According to HSE06 hybrid DFT, ordered Sb2Se2.625S0.375 in P-1 has a calculated direct band gap of 1.53 eV.

According to r2SCAN meta-GGA, MnCoPtGe in F-43m has a modulus of rigidity of 58 GPa and an E of 156 GPa.

According to DD-r2SCANH with spin-orbit coupling, CsLiO in P2_1/c has a calculated E_g of 5.23 eV.

At the r2SCAN meta-GGA level, Sr8NiFe6RhO24 in P4/mmm shows a B_0 of 163 GPa.

According to r2SCAN meta-GGA, Ba4SrH4(CN2)3 in P4/mbm has a ΔH_f of -0.83 eV/atom.

At the r2SCAN meta-GGA level, RbHf4N5 in R-3m shows a density of 10.88 g/cm³, a ΔE vs. competing phases of 22 meV atom⁻¹, an E_coh of 6.70 eV/atom and a total DOS at the Fermi energy of 0.06 per eV per atom.

At the r2SCAN meta-GGA level, the MgRhSn2(010) surface in C2/m shows a surface formation energy of 0.87 J/m^2.

According to r2SCAN+rVV10, RaTiO3 in Pm-3m has a density of 8.12 g/cm³, a ΔE vs. competing phases of 21 meV atom⁻¹ and an E_coh of 6.38 eV/atom.

According to r2SCAN meta-GGA, Ir in C2/m (treated as non-magnetic) has a ΔH_f of 0.24 eV/atom.

At the r2SCAN meta-GGA level, Zn13VO14 in P3 (remark: the magnetic order is undecided) shows a net magnetic moment μ of 0.07 μB/atom.

According to r2SCAN+rVV10, W2Te2SeS in P-1 has a density of 8.74 g/cm³, an E_coh of 5.01 eV/atom and a total DOS at the Fermi energy of 0.294 per eV per atom.

According to r2SCAN+U, PbNi6O7 in P4/nmm has a net magnetic moment μ of 0.00 μB/atom.

According to GGA-PBEsol, TiIr in P4/mmm has a modulus of rigidity of 88 GPa and an E of 236 GPa.

At the HSE06+D3 level, BiMg2Sb3I4 in R3m shows a cell volume per atom of 33.0 Å3/atom.

At the HSE06, as a correction to r2SCAN+rVV10 level, the (001) surface of NbO(AsO4) in P4/n shows an ionization energy I from DFT-HSE06 of 10.44 eV and a depth of the HSE06 conduction band edge below the vacuum level at the most stable surface of 5.70 eV.

At the r2SCAN+rVV10 level, In2GaAl14Sb17 in Cm shows a net magnetic moment μ of 0.00 μB/atom.

At the r2SCAN meta-GGA level, Mn10AlSi9N20 in I-4 shows a density of 4.35 g/cm³, a ΔE vs. competing phases of 22 meV atom⁻¹, an E_coh of 5.37 eV/atom and a total DOS at the Fermi energy of 0.23 per eV per atom.

At the G0W0 with spin-orbit coupling level, CaHgO2 in R-3m shows a calculated E_g of 4.31 eV.

According to optB86b-vdW, B2S3 in Ama2 has a ΔH_f of -0.41 eV/atom. In experiments on B2S3 (phase not stated), the formation enthalpy is -240.6 kJ/mol (298 K).

According to r2SCAN meta-GGA, Pb2OsO6 in Fm-3m has a ΔH_f of -0.99 eV/atom.

According to r2SCAN meta-GGA, the Gd3AlO(221) surface in Pm-3m has a surface formation energy of 1.22 J/m^2.

According to GGA-PBEsol, Ti4V20W11Ag5 in P4/mmm has a cell volume per atom of 14.4 Å3/atom.

At the r2SCAN meta-GGA level, Cu3Sn in P6_3/mmc shows a modulus of rigidity of 45 GPa and an E of 119 GPa. Measurements on Cu3Sn (Pmmn) find a shear modulus of 41.69 GPa (293 K, from Young's modulus and Poisson's ratio measured in compression). Measurements on Cu3Sn (ε) find a Young's modulus of 133 GPa.

At the r2SCAN meta-GGA level, Ru2ZrAl in Fm-3m shows a B_0 of 203 GPa.

According to r2SCAN meta-GGA, Li3AlHfO5 in Cm has a B_0 of 136 GPa.

According to r2SCAN meta-GGA, RuIrP2 in P2_1/m has a density of 10.55 g/cm³, a ΔE vs. competing phases of 74 meV atom⁻¹, an E_coh of 5.64 eV/atom and a total DOS at the Fermi energy of 0.17 per eV per atom.

At the r2SCAN+rVV10 level, RbKLi2O2 in P4/nmm shows a B_0 of 37 GPa.

At the r2SCAN+rVV10 level, the C(101) surface in Immm shows an electron affinity (semilocal DFT) of 4.47 eV and an ionization potential (semilocal DFT) of 5.40 eV. Experiment gives C (diamond, Fd-3m) an electron affinity of -1.3 eV (hydrogen-terminated surface). Experiment gives C70 (fullerite) an ionisation energy of 6.4 eV (UPS).

According to r2SCAN+rVV10, GaSb2 in R3m has a B_0 of 51 GPa.

At the r2SCAN meta-GGA level, LaPd5 in P6/mmm shows a modulus of rigidity of 47 GPa and an E of 126 GPa.

According to r2SCAN meta-GGA, BiAl3Te6 in P-31c has a calculated direct band gap of 2.24 eV.

According to r2SCAN meta-GGA, rhombohedral LaAlO3 in R-3c has a ΔH_f of -3.62 eV/atom. Measurements on LaAlO3 (R-3c) find a formation enthalpy of -1801.6 kJ/mol (perovskite, 298 K).